Hf4VSSe9 (P3m1) / HSE06+D3(BJ) / average volume per atom: 22.5 Å³ per atom
LiFeSe2 (R-3m) / PET-OMat-S (machine-learned potential) / average volume per atom: 17.0 Å³ per atom
Zr2SnS6 (P-3m1) / PET-MAD-S 1.6+D3(BJ) (machine-learned potential) / average volume per atom: 22.8 Å³ per atom
Fe2Co5Ni (I4/mmm) / EAM (force field) / average volume per atom: 11.2 Å³ per atom
Y2Pt (Pnma) / r2SCAN meta-GGA / average volume per atom: 25.2 Å³ per atom
HfFe2 (Fd-3m) / r²SCAN-L / average volume per atom: 14.2 Å³ per atom
RbFeSe2 (C2/c) / SevenNet-0 (machine-learned potential) / average volume per atom: 30.7 Å³ per atom
Pb4SnSe2Te3 (R-3m), +0.75% biaxial strain in the (0001) plane / HSE06 hybrid DFT / average volume per atom: 32.1 Å³ per atom
C8H8O2Se2 (P-1) / HSE06+D3 / average volume per atom: 11.4 Å³ per atom
Nb8Re (I4/mmm), P = 4 GPa / PET-OMat-S (machine-learned potential) / average volume per atom: 17.5 Å³ per atom
Hg2Pb3SnS6 (P3m1) / MS1 / average volume per atom: 24.4 Å³ per atom
Ta2TiSiC4 (P3m1), (10-10)-plane biaxial strain: +2% / N12 / average volume per atom: 12.7 Å³ per atom
Ba2Bi2O5 (P21/c), at 1.5 GPa / GGA-PBEsol / average volume per atom: 17.8 Å³ per atom
Cs2SnClBr5 (I4mm) / GGA-PBEsol / average volume per atom: 34.5 Å³ per atom
RaMgPH (P3m1) / GGA-PBEsol / average volume per atom: 21.9 Å³ per atom
Mn4GaGe3 (R3), (10-10)-plane biaxial strain: +2.4% / GGA-PBEsol / average volume per atom: 13.2 Å³ per atom
TiTa2Fe3 (P4/mmm) / DFT-LDA / average volume per atom: 13.0 Å³ per atom
NbO2 (C2/m) / DFT-LDA / average volume per atom: 13.1 Å³ per atom [lab value: NbO2 (I41/a): volume = 11.69 Å³/atom (diffraction)]
ordered Mg0.5Cd0.25Zn0.25O (P3m1), (0001)-plane biaxial strain: +1.2% / GGA-PBEsol / average volume per atom: 13.0 Å³ per atom
AgScSiSe4 (I-4) / PBE0 / average volume per atom: 26.3 Å³ per atom
BaSnO3 (R-3) / MACE-MPA-0 (machine-learned potential) / average volume per atom: 16.9 Å³ per atom [lab value: BaSnO3 (Pm-3m): volume = 13.87 Å³/atom (diffraction)]
LaCuPb (P63mc) / HSE12 / average volume per atom: 25.6 Å³ per atom
InIrLi2 (I4/mmm) / PET-OMat-S (machine-learned potential) / average volume per atom: 15.7 Å³ per atom [lab value: InIrLi2 (Fm-3m): volume = 17.01 Å³/atom (diffraction)]
Rb3MnO4 (I-42m) / HSE06 hybrid DFT / average volume per atom: 21.1 Å³ per atom
Mn14FeAl (Amm2) / GGA-PBEsol (remark: doubtful) / average volume per atom: 10.5 Å³ per atom
UCuP2 (I4/mmm), +3% biaxial strain in the (001) plane / HSE06 hybrid DFT (remark: doubtful) / average volume per atom: 17.5 Å³ per atom
PbCd3Se2S2 (P1), Cm order with 64% unlike pairs / SevenNet-l3i5 (machine-learned potential) / average volume per atom: 29.8 Å³ per atom
YAgCuIn (F-43m) / vdW-DF3-opt1 / average volume per atom: 19.1 Å³ per atom
Pt3Ni3Cd2 (Pmmm) / r2SCAN meta-GGA / average volume per atom: 14.5 Å³ per atom
MgBeCd4S6 (Cm) / GGA-PBEsol / average volume per atom: 22.2 Å³ per atom
C40H60N2O6 (P-1) / rVV10 / average volume per atom: 7.9 Å³ per atom [lab value: volume = 8.25 Å³/atom (120 K, diffraction)]
Pt3O8 (R-3), (0001)-plane biaxial strain: -1% / DFT-LDA / average volume per atom: 10.0 Å³ per atom